First-principles data

When a (110) slab of tetragonal Al₃Ni₂Ru₃Ti₂ [P4mm, #99] (6.4 Å film) is calculated with DFT-HSE06, the WF is 4.72 eV.
When a (10-11) slab of rhombohedral Ni₂Co₂Ru₃ [R-3m, #166] (8.9 Å film) is calculated with DFT-PBEsol, the WF is 4.80 eV.
When a (100) slab of orthorhombic BiRhCa [Pnma, #62] (10.9 Å film) is calculated with DFT-PBEsol, the WF is 3.97 eV.
We ran DFT (LDA) on the (110) surface of Y2CuGa [Fm-3m] (9.9 Å film) and found that its WF is 3.67 eV.
We ran DFT-r2SCAN on a (100) slab of tetragonal SnNi₆TeSe [I4mm, #107] (5.6 Å film) (remark: doubtful: the cells may differ in a second way, such as a distortion that only some of them made, so their differences needn't come from the stated change) and found that its WF is 4.61 eV.
When the (001) surface of PtSn4 [P4/nbm] (11.2 Å film) is calculated with DFT-PBEsol, the WF is 4.35 eV. In experiments on PtSn4 (orthorhombic PtSn4, Ccce), the work function is 4.7 eV (film, (010) face, photoemission secondary electron cut-off).
When a neutral Si vacancy in a sheet of SiP (64-atom cell) is calculated with DFT (LDA), the WF is 5.57 eV.
When a (110) slab of orthorhombic ZnRhSr [Pnma, #62] (7.7 Å film) is calculated with DFT-r2SCAN, the WF is 2.87 eV.